S4Se4Sn3Ti (space group C2/m) (+3% (010) biaxial strain) was studied in GGA-PBEsol, where its calculated band gap equals 0.00 eV.
AlBi3N4 (space group P-43m) was studied in GGA-PBEsol, where its calculated band gap equals 0.00 eV.
Within HSE06 hybrid DFT, CaH12I2O6 (space group P321) is found to have a calculated band gap of 4.54 eV.
InSbSe2Te (space group R3m) (+2% biaxial strain in (0001), no Poisson relaxation) was studied in GLLB-SC, where its calculated band gap equals 0.52 eV.
Within PBE0, wurtzite aluminum antimonide (space group P63mc) (+1.5% biaxial strain in (0001), no Poisson relaxation) is found to have a calculated band gap of 2.05 eV. As measured, unstrained AlSb (phase not stated) has a band gap of 1.6 eV (indirect, conduction minimum at X).
Within HSE06 hybrid DFT, MnSe (manganese selenide) (space group R-3m) (+2% (0001) biaxial strain) is found to have a calculated band gap of 2.61 eV. As measured, unstrained MnSe (NaCl type, Fm-3m) has a band gap of 2.5 eV.
Within HSE06@PBE, NbO10SbTa2 (space group Pm) (uniaxial strain ε = +2% along [100]) is found to have a calculated band gap of 2.64 eV.
HfN5Nb2WZr (space group Imm2) was studied in PW91, where its calculated band gap equals 0.00 eV.
Pt4SSe4Te3 (space group P3m1) (+0.75% (0001) biaxial strain) was studied in GGA-PBE, where its calculated band gap equals 0.00 eV.
Within HSE06@PBE, CdZnSn2O6 (space group R3) is found to have a calculated band gap of 2.89 eV.
Co2SiO4 (space group Fd-3m) (+2.4% biaxial strain in the (110) plane) was studied in AM05, where its calculated band gap equals 0.00 eV.
Al2GaInSb4 (space group Cm) was studied in PBE+D3, where its calculated band gap equals 0.47 eV.
LaO6TaTi (space group P312) was studied in GW (G0W0 from PBE), where its calculated band gap equals 5.25 eV.
sinoite (disilicon dinitride oxide) (+2.4% biaxial strain in (010), no Poisson relaxation) was studied in PBE0@PBE, where its calculated band gap equals 6.77 eV.
Within SCAN, RbAg4In6 (space group P-6m2) is found to have a calculated band gap of 0.00 eV.
ordered Sc0.5Ga0.5N (space group P4/mmm) was studied in vdW-DF-cx, where its calculated band gap equals 0.00 eV.
Within r2SCAN meta-GGA, V2Se5 (space group I4/mmm) (at 1.5 GPa) is found to have a calculated band gap of 0.00 eV.
PbSSnTe (space group R3m) was studied in mBJ, where its calculated band gap equals 0.84 eV.
KPZn (space group P63/mmc) (+2% biaxial strain in (0001), no Poisson relaxation) was studied in GW (G0W0 from PBEsol), where its calculated band gap equals 1.32 eV.
Within r2SCAN meta-GGA, K2TiWO6 (space group P4/mmm) is found to have a calculated band gap of 0.00 eV.
Within GGA-PBE, monoclinic hafnia (space group P21/c) (+1% biaxial strain in (010), no Poisson relaxation) is found to have a calculated band gap of 4.13 eV. Experimentally, unstrained HfO2 (monoclinic, P21/c) has a band gap of 5.7 eV.
Within HSEsol, ZrSiC2 (space group P63mc) is found to have a calculated band gap of 1.48 eV.
Within GGA-PBE, cubic silver niobate is found to have a calculated band gap of 1.45 eV. Experimentally, AgNbO3 (phase not stated) has a band gap of 2.86 eV.
Within DFT-LDA, L21 AlMn2V is found to have a calculated band gap of 0.00 eV.
Within r2SCAN+rVV10, Y6ScGaN8 (space group C2/m) is found to have a calculated band gap of 0.71 eV.
GeMg2O4Zn (space group R3m) (fixed Mg2CdZnO4 cell) was studied in HSE03, where its calculated band gap equals 2.50 eV.
Within DFT-LDA, AlB2InSb4 (space group Cm) is found to have a calculated band gap of 0.00 eV.
Within HSE06@PBE, ordered Ga0.5Al0.5As (space group Pmn21) is found to have a calculated band gap of 1.64 eV.
CuGaO2 (copper gallium oxide) (space group Cmmm) (relaxed from Cmmm structure 1) was studied in GGA-PBE, where its calculated band gap equals 0.00 eV. When CuGaO2 (phase not stated) is measured, the optical gap is 3.6 eV (direct absorption edge, at F and L points).
Within HSE06@PBE, c-boron phosphide is found to have a calculated band gap of 1.99 eV. As measured, BP (F-43m) has a band gap of 2.2 eV (powder, optical spectroscopy).
Within PBE+D3(BJ), CuHgNaTe2 (space group P-4m2) is found to have a calculated band gap of 0.00 eV.
Within r2SCAN meta-GGA, CN2NbTa2 (space group Pm) (uniaxial strain ε = +1.5% along [010]) is found to have a calculated band gap of 0.00 eV.